compound & space group & experiment & functional & result \\
\hline
O4 Sr2 V1 & P2₁/c & O4 Sr2 V1 (I4/mmm): electronic permittivity = 5.83 (polycrystal, 280 K, Lorentz fit to infrared reflectivity) & DFT-HSE06 & high-frequency relative permittivity 3.51; refractive index 1.87; Δn 0.057; below-bandgap Fresnel reflectance 0.092; electronic polarizability volume 11.5 Å³ per formula unit \\
As2 F12 Pd1 & P1̄ & - & r²SCAN+rVV10 and r²SCAN & Fröhlich coupling constant α for holes 16.6; average longitudinal optical (LO) phonon energy 56 meV \\